Computed values

Crystal	Space group	Case	Theory	Remark	Result	experiment
In3Al2P5	R3m	-	GFN1-xTB (tight binding)	-	GH 27.87 GPa; modulus of elasticity (Hill average) 73.52 GPa; elastic modulus C11 109.0 GPa; elastic modulus C12 50.41 GPa; elastic modulus C13 43.32 GPa; elastic modulus C33 118.0 GPa	-
SrCaO2	P-6m2	-	rigid-ion Morse (force field)	-	GH 46.11 GPa; modulus of elasticity (Hill average) 118.3 GPa; elastic modulus C11 139.2 GPa; elastic modulus C12 65.75 GPa; elastic modulus C13 46.23 GPa; elastic modulus C33 231.9 GPa	-
Cd6SSe4Te	P3m1	-	PET-OMat-S (machine-learned potential)	-	GH 15.29 GPa; modulus of elasticity (Hill average) 41.06 GPa; elastic modulus C11 67.98 GPa; elastic modulus C12 32.64 GPa; elastic modulus C13 28.90 GPa; elastic modulus C33 74.05 GPa	-
Hg5S3Se2	I-4m2	-	PET-OMAD-S (machine-learned potential)	-	GH 13.58 GPa; modulus of elasticity (Hill average) 37.60 GPa; elastic modulus C11 78.75 GPa; elastic modulus C12 33.83 GPa; elastic modulus C13 49.49 GPa; elastic modulus C33 62.33 GPa	-
NiTi2S2Se2	Cm	-	PET-OMat-S (machine-learned potential)	-	GH 45.57 GPa; modulus of elasticity (Hill average) 114.9 GPa	-
YScIn2N4	Pmmm	-	PET-MAD-S 1.6 (machine-learned potential)	-	GH 114.6 GPa; modulus of elasticity (Hill average) 285.0 GPa; ν (Hill average) 0.244; longitudinal wave speed cL in a polycrystal 7.061 km s⁻¹; isotropic aggregate VS 4.110 km s⁻¹; elastic-constant Debye temperature TD 579.7 K	-
Mg3ZnO4	P4/mmm	-	RPBE	-	GH 108.5 GPa; modulus of elasticity (Hill average) 261.6 GPa; total-energy difference E − E_Cmmm 2.77 meV/atom	-
bismuth trisulfide	R-3m	-	PBE+D3(BJ)	-	GH 24.27 GPa; modulus of elasticity (Hill average) 60.10 GPa; elastic modulus C11 95.46 GPa; elastic modulus C12 27.06 GPa; elastic modulus C13 22.02 GPa	Bi2S3 (Pnma): Young's modulus 41.5 GPa
Sn2NP	R-3m	-	PET-OMat-S (machine-learned potential)	-	GH 41.20 GPa; modulus of elasticity (Hill average) 107.6 GPa; elastic modulus C11 145.9 GPa; elastic modulus C12 76.05 GPa; elastic modulus C13 60.56 GPa; elastic modulus C33 145.2 GPa	-
Ga3PAs2	P3m1	-	DFT-PBE	-	GH 43.86 GPa; modulus of elasticity (Hill average) 107.5 GPa; elastic modulus C11 130.9 GPa; elastic modulus C12 36.51 GPa; elastic modulus C13 28.40 GPa	-
PdIrSi2	P21/m	-	MACE-MPA-0 (machine-learned potential)	-	GH 77.79 GPa; modulus of elasticity (Hill average) 201.7 GPa	-
In3Ga3P2As4	Pm	-	MACE-MPA-0 (machine-learned potential)	-	GH 27.53 GPa; modulus of elasticity (Hill average) 71.65 GPa	-
Hf2Zr3N5	R-3m	-	PET-OMAD-S (machine-learned potential)	-	GH 143.8 GPa; modulus of elasticity (Hill average) 362.6 GPa; elastic modulus C11 432.5 GPa; elastic modulus C12 139.7 GPa; elastic modulus C13 185.8 GPa; elastic modulus C33 385.1 GPa	-
KAg2NbS4	I-42m	-	DFT-PBE	-	GH 6.69 GPa; modulus of elasticity (Hill average) 18.75 GPa; elastic modulus C11 54.12 GPa; elastic modulus C12 41.29 GPa; elastic modulus C13 30.58 GPa	-
SrMg4Zr	P-6m2	-	SevenNet-l3i5 (machine-learned potential)	-	GH 15.11 GPa; modulus of elasticity (Hill average) 39.74 GPa; elastic modulus C11 64.30 GPa; elastic modulus C12 28.88 GPa; elastic modulus C13 22.22 GPa; elastic modulus C33 50.67 GPa	-
RbLaAu4O8	I-4	-	MACE-MPA-0 (machine-learned potential)	-	GH 33.26 GPa; modulus of elasticity (Hill average) 88.65 GPa; elastic modulus C11 116.0 GPa; elastic modulus C12 58.05 GPa; elastic modulus C13 67.46 GPa; elastic modulus C33 209.7 GPa	-
gallium(III) phosphide	-	on the lattice of GaAs	DFT-PBEsol	-	GH 45.63 GPa; modulus of elasticity (Hill average) 103.4 GPa; elastic modulus C11 94.08 GPa; elastic modulus C12 23.27 GPa; elastic modulus C44 54.07 GPa	unstrained GaP (F-43m): shear modulus 56.5 GPa, Young's modulus 140 GPa, C12 62.1 GPa (298 K), C44 70.33 GPa (single crystal, 300 K); unstrained GaP (cubic, F-43m): C11 142 GPa (single crystal, 298 K)
wurtzite CdS	P63mc	-	DFT-PBEsol	-	GH 17.32 GPa; modulus of elasticity (Hill average) 47.52 GPa; elastic modulus C11 86.04 GPa; elastic modulus C12 52.72 GPa; elastic modulus C13 45.39 GPa	shear modulus 15 GPa (hexagonal, polycrystal, 293 K), Young's modulus 45 GPa, C11 85.6 GPa, C12 50.4 GPa (greenockite, single crystal, 298 K, constant electric field), C13 48 GPa (wurtzite, single crystal, isothermal, static bending and torsion)
SnGePb6	Amm2	-	MACE-MPA-0 (machine-learned potential)	doubtful: it relaxed to a cell whose proportions differ from the given one's by over 8%	GH 6.71 GPa; modulus of elasticity (Hill average) 18.73 GPa	-
W2MoO9	Cmmm	-	PET-MAD-S 1.6 (machine-learned potential)	-	GH 111.0 GPa; modulus of elasticity (Hill average) 272.7 GPa; ν (Hill average) 0.228; longitudinal wave speed cL in a polycrystal 7.474 km s⁻¹; isotropic aggregate VS 4.435 km s⁻¹; elastic-constant Debye temperature TD 594.2 K	-
Mg2CdZnO4	Pm	-	MACE-MPA-0 (machine-learned potential)	-	GH 33.45 GPa; modulus of elasticity (Hill average) 90.52 GPa	-
ZrVN2	R-3m	-	PET-OMAD-S (machine-learned potential)	-	GH 130.9 GPa; modulus of elasticity (Hill average) 338.2 GPa; elastic modulus C11 427.5 GPa; elastic modulus C12 176.6 GPa; elastic modulus C13 208.8 GPa; elastic modulus C33 391.0 GPa	-
Y3In2N5	R-3m	-	MACE-MPA-0 (machine-learned potential)	-	GH 79.83 GPa; modulus of elasticity (Hill average) 202.5 GPa; elastic modulus C11 279.2 GPa; elastic modulus C12 95.05 GPa; elastic modulus C13 75.75 GPa; elastic modulus C33 262.6 GPa	-
LiScTe2	R3m	-	SevenNet-0 (machine-learned potential)	-	GH 6.27 GPa; modulus of elasticity (Hill average) 17.02 GPa; elastic modulus C11 28.14 GPa; elastic modulus C12 16.60 GPa; elastic modulus C13 14.08 GPa; elastic modulus C33 33.42 GPa	-
SnBi2Sb2Te7	P-3m1	-	PET-OMat-S+D3(BJ) (machine-learned potential)	-	GH 17.45 GPa; modulus of elasticity (Hill average) 44.93 GPa; elastic modulus C11 64.09 GPa; elastic modulus C12 21.01 GPa; elastic modulus C13 28.06 GPa; elastic modulus C33 40.24 GPa	-
Fe3Co4Mn5	Pmmm	-	MACE-MPA-0 (machine-learned potential)	-	GH 85.12 GPa; modulus of elasticity (Hill average) 203.2 GPa; ν (Hill average) 0.194; longitudinal wave speed cL in a polycrystal 5.118 km s⁻¹; isotropic aggregate VS 3.155 km s⁻¹; elastic-constant Debye temperature TD 466.4 K	-
rock salt lead sulphide	-	-	RPBE	-	GH 29.13 GPa; modulus of elasticity (Hill average) 72.96 GPa; elastic modulus C11 113.8 GPa; elastic modulus C12 16.83 GPa; elastic modulus C44 20.45 GPa	shear modulus 32.6 GPa (galena, 293 K), Young's modulus 68.95 GPa (polycrystal, PECS sintered, resonant ultrasound spectroscopy), C11 124 GPa, C12 28.9 GPa (galena, 298 K), C44 23 GPa (300 K)
AuCo3Sn4	C2/m	-	PET-OMat-S (machine-learned potential)	-	GH 36.02 GPa; modulus of elasticity (Hill average) 97.14 GPa; ν (Hill average) 0.348; longitudinal wave speed cL in a polycrystal 4.035 km s⁻¹; isotropic aggregate VS 1.947 km s⁻¹; elastic-constant Debye temperature TD 246.2 K	-
diaspore (HAlO2)	Pnma	-	MACE-MPA-0+D3(BJ) (machine-learned potential)	-	GH 113.8 GPa; modulus of elasticity (Hill average) 273.8 GPa	shear modulus 117.2 GPa (by Brillouin spectroscopy, on a single crystal)
SbAlPAs	Pmm2	-	PET-OMat-S (machine-learned potential)	-	GH 27.17 GPa; modulus of elasticity (Hill average) 68.00 GPa; ν (Hill average) 0.251; longitudinal wave speed cL in a polycrystal 4.189 km s⁻¹; isotropic aggregate VS 2.414 km s⁻¹; elastic-constant Debye temperature TD 282.0 K	-
BaSrCuO3	Imm2	-	SevenNet-l3i5 (machine-learned potential)	-	GH 45.43 GPa; modulus of elasticity (Hill average) 116.3 GPa	-
Sc2InAlN4	P2/m	-	DFT-PBEsol	-	GH 129.6 GPa; modulus of elasticity (Hill average) 323.2 GPa; ν (Hill average) 0.246; longitudinal wave speed cL in a polycrystal 8.378 km s⁻¹; isotropic aggregate VS 4.860 km s⁻¹	-